DFT results

1. CdZn3SO3 (space group Pm), (001) plane strained biaxially by +1.5%: HSE06@PBE theoretical bandgap energy 1.5 eV
2. SnSiO4 (space group R-3m): SevenNet-0+D3(BJ) (machine-learned potential) (remark: without LO-TO splitting) top zone-centre optical mode 1136 cm^-1
3. InBNP (space group P3m1): PBEsol volume per atom 14 Å³ per atom
4. Zn5S4Se (space group R3m), ε_[1-100] = +1%, uniaxial: PET-OMat-S (machine-learned potential) volume per atom 21 Å³ per atom
5. CoPdAuIn (space group F-43m), 4 GPa: PBE DOS at the Fermi level 1.179 states/eV per atom, Fermi velocity averaged over the Fermi surface 2.711 10⁵ m/s, electron spin polarization in an energy window around E_F -70.35 %, maximum local spin moment 1.565 μ_B
6. Mg3Zn5O8 (space group Amm2): vdW-DF2 energy relative to the C2 ordering 2.530 meV atom⁻¹
7. Mn3Fe2Ni5 (space group P4/mmm): MEAM (force field) lowest optical-branch frequency at the BZ center (negative for an imaginary mode) 81.51 cm^-1
8. MgZnO2 (space group R3m), (10-10) plane strained biaxially by -2%: PBE lowest optical-branch frequency at the BZ center (negative for an imaginary mode) 112.3 cm^-1, mean clamped-ion dielectric constant 3.818, n_∞ (orientational average) 1.954
9. HfZrNb2O8 (space group C222): SevenNet-l3i5 (machine-learned potential) lowest optical-branch frequency at the BZ center (negative for an imaginary mode) 81.18 cm^-1
10. HfZr3Si4 (space group Pm): PBEsol shortest Zr–neighbor distance in the first coordination shell 2.705 Å, maximum first-shell Zr–neighbour separation r_max 2.900 Å
11. GeSc2Se2Te2, nanosheet, biaxial in-plane strain ε = +0.5%: LDA D(E) averaged from about 0.2 eV below to about 0.2 eV above E_F 0.290 states/eV per atom
12. beta-cuprous mercuric iodide (space group I-42m), (100) plane strained biaxially by +2.4%, remaining dimensions unchanged: r²SCAN direction-averaged hole mass m_h (harmonic mean) 0.554 m_e, ⟨σ_∥⟩ (tension positive) 0.886 GPa
13. Al2AsSb (space group R3m): PBE0 theoretical direct band gap 1.959 eV
14. MnFe3Ni4 (space group I4/mmm), ε_[001] = +0.5%, uniaxial: MACE-MPA-0 (machine-learned potential) volume per atom 11 Å³ per atom
15. CdHgTe2 (space group P-4m2), (100) plane strained biaxially by +1%: PBEsol c 6.555 Å, density 6.781 g/cc, average nearest-neighbor distance ⟨d_NN⟩ 2.824 Å, shortest Te–neighbor distance in the first coordination shell 2.820 Å, maximum first-shell Te–neighbour separation r_max 2.834 Å, ε_⊥ (normal to the (100) plane) -0.970 %
16. K3HI2 (space group P4/mmm), at the lattice parameters of Rb3HI2: PET-OMat-S+D3(BJ) (machine-learned potential) lowest optical-branch frequency at the BZ center (negative for an imaginary mode) -102.0 cm^-1
17. WGeC2 (space group P3m1): PBEsol D(E) averaged from about 0.4 eV below to about 0.4 eV above E_F 0.335 states/eV per atom
18. chromium ditelluride, nanosheet, +1.6% uniaxial strain along the shortest lattice vector, other dimensions fixed: PBEsol work function 5.1 eV
19. Sn3As4 (space group I-43d): PET-MAD-S 1.6 (machine-learned potential) volume per atom 28 Å³ per atom
20. MgCuClBr3, nanosheet: PBEsol unit-cell edge length a 3.575 Å, unit-cell parameter b 6.614 Å, average nearest-neighbor distance ⟨d_NN⟩ 2.471 Å, vertical distance between the top and bottom atoms 3.022 Å
21. Na6SbBi (space group P-6m2), ε = +1% along [1-100], all other strain components zero: PBE average nearest-neighbor distance ⟨d_NN⟩ 3.164 Å, shortest Na–neighbor distance in the first coordination shell 3.144 Å, maximum first-shell Na–neighbour separation r_max 3.576 Å
22. zinc dichloride (space group R-3m): LDA volume per atom 19 Å³ per atom [experimental value: ZnCl2 (P21/c): volume = 25.33 Å³/atom (diffraction)]
23. W3Mo (space group P2/m), +1.5% uniaxial strain along [100], other dimensions held: LDA (remark: doubtful) strain energy per atom 5.231 meV atom⁻¹
24. HgO (space group F-43m): PBE+D3(BJ) (remark: doubtful) volume per atom 18 Å³ per atom [experimental value: HgO (Imm2): volume = 16.13 Å³/atom (diffraction)]